{"compound": "alpha-cristobalite GeO2", "space_group": "P41212", "method": "PBE", "C33 [GPa]": 36.10, "C44 [GPa]": 42.01, "ν (Hill average)": 0.025, "aggregate compressional wave velocity VP [km s⁻¹]": 3.646, "vt (polycrystal) [km s⁻¹]": 2.545, "elastic-constant Debye temperature TD [K]": 327.9, "experimental value": "GeO2 (amorphous): Poisson's ratio = 0.192, transverse speed of sound = 2.21 km/s (290 K), Debye temperature = 309 K (low-temperature limit); GeO2 (rutile, P42/mnm): longitudinal speed of sound = 8.56 km/s (293 K, Hill average of single-crystal elastic constants, ultrasonic pulse)"}
{"compound": "Ga3InTe4", "space_group": "P3m1", "method": "rev-vdW-DF2", "N(E) within ~0.2 eV of EF [states/eV per atom]": 0.023}
{"compound": "In2TeSe", "space_group": "P63mc", "method": "PET-OMAD-S+D3(BJ) (machine-learned potential)", "volume [A^3/atom]": 30}
{"compound": "α-tungsten(VI) oxide", "space_group": "P4/nmm", "method": "PET-OMAD-S (machine-learned potential)", "volume [A^3/atom]": 14, "experimental value": "volume = 13.83 Å³/atom (diffraction)"}